DFT results

## C₂Ge₂Si₃Zr (No. 156)
rSCAN results
remark: doubtful
density of states within about 0.2 eV of the Fermi level: 0.100 states/eV per atom

## MnO₆Sr₂Ti (No. 123), +2% [100] uniaxial strain
LDA results
remark: not the ground state
net magnetic moment: 0.30 μB/atom

## AlAs₂Br₂Nb, two-dimensional structure, ε_biax = +1.6% in plane
PBEsol results
mean distance to the nearest neighbour: 2.530 Å
height between the outermost atoms: 3.284 Å
shortest distance from Br to its first shell of neighbours: 2.629 Å
longest distance from Br to its first shell of neighbours: 2.872 Å

## Li₁₆N₈Nb₂O (No. 148), +0.8% equibiaxial strain in (0001)
HSE06@PBE results
calculated band gap: 4.52 eV

## S₂YbZn (No. 166), 6 GPa
PBE results
remark: 4f levels left out
hole mass (harmonic mean over directions): 0.637 m_e

## antimony triiodide, two-dimensional structure
HSE06 results
electron affinity: 3.94 eV

## Cs₂I₃Rb (No. 139), +3% [001] uniaxial strain
MACE-MPA-0+D3(BJ) (machine-learned potential) results
lowest optical phonon at the zone centre (negative if imaginary): 17.30 cm⁻¹

## NiHI (P63/mmc), +0.75% uniaxial strain along [0001]
PBE results
remark: doubtful
density of states within about 0.2 eV of the Fermi level: 0.481 states/eV per atom

## tungsten disulphide, two-dimensional structure, ε_biax = +2% in plane
GFN1-xTB (tight binding) results
remark: without LO-TO splitting
highest zone-center phonon frequency: 436 cm-1

## Cu2S (P43212), -0.5% uniaxial strain along [110]
r²SCAN results
remark: without LO-TO splitting
highest zone-center phonon frequency: 325 cm-1

## MnNbZr (No. 74), -1.6% [001] uniaxial strain
PBE results
density of states within about 0.2 eV of the Fermi level: 0.893 states/eV per atom
spin polarisation near the Fermi level: 8.28 %
largest spin moment on one atom: 0.467 μB
energy relative to the unstrained cell: 1.558 meV/atom
uniaxial stress, positive in tension: -1.673 GPa

## NbO₆Sr₂Zr (No. 123), initial space group P4mm
MACE-MPA-0 (machine-learned potential) results
volume: 14.2 Å³/atom

## AlB₃P₄ (No. 8)
r²SCAN results
mean electron effective mass: 0.35 m_e

## GeO₄Si (No. 65), -1.5% [001] uniaxial strain
PBE results
calculated smallest direct gap: 2.858 eV

## AsGeNZn (No. 156), 2.5 GPa
PBE results
change in volume: -2.978 %

## Au4MnO4 (I-42m), -0.75% uniaxial strain along [001]
PBE results
mean transverse strain: 0.296 %

## HfPtSe₁₀, two-dimensional structure, using the HfZrSe₁₀ cell parameters
LDA results
calculated band gap: 0.00 eV

## Bi₂Ge₂Te₅ (No. 8), +2% equibiaxial strain in (100)
PBE results
calculated smallest direct gap: 0.320 eV

## diamond-cubic germanium (No. 227)
RPBE results
volume: 25.4 Å³/atom
experiment: volume = 22.64 Å³/atom (298 K, diffraction)

## Mn₃Rh₃Sn₂ (No. 99)
PBEsol results
net magnetic moment: 1.10 μB/atom

## Nb₂PtRu (No. 123)
PBEsol results
calculated band gap: 0.00 eV

## Cr3Pt9Ga4 (P4/mmm)
PBE results
lattice constant a: 5.685 Å
lattice constant c: 7.430 Å

## Cl₂K₅PS₄ (No. 38)
r²SCAN results
formation energy: -1.48 eV/atom

## SeTe₂Zn₃ (No. 20)
AM05 results
remark: doubtful: it includes the strain energy of another functional's geometry
energy relative to the I-4m2 order: -4.531 meV/atom

## Y6ScGaN8 (P2/m), -2.4% biaxial strain in the (001) plane
PET-OMAD-S (machine-learned potential) results
volume: 12.9 Å³/atom

## titanium(III) oxychloride (No. 59)
rVV10 results
calculated band gap: 0.00 eV
experiment: optical gap = 2.0 eV (at an unstated temperature, by optical spectroscopy)

## MoReSe3S, sheet, -1.2% uniaxial strain along a shortest lattice vector
PBEsol results
work function: 4.30 eV

## alpha-sodium disulfide
PBE+D3 results
volume: 22.2 Å³/atom
experiment: NaS (R-3m): volume = 26.23 Å³/atom (diffraction)

## Ag (Fm-3m), +3% uniaxial strain along [110]
PBEsol results
density of states within about 0.2 eV of the Fermi level: 0.265 states/eV per atom
mean Fermi velocity: 14.13 10⁵ m/s
uniaxial stress, positive in tension: 1.161 GPa

## zinc silicon nitride (No. 160), -3% equibiaxial strain in (0001)
PBE results
remark: without LO-TO splitting
highest zone-center phonon frequency: 1021 cm-1

## O₆ReW (No. 123)
PET-OMat-S (machine-learned potential) results
remark: without LO-TO splitting
highest zone-center phonon frequency: 884 cm-1

## BaHf₂O₆Sr (No. 225), -1.5% equibiaxial strain in (001)
HSE06@PBE results
calculated band gap: 5.43 eV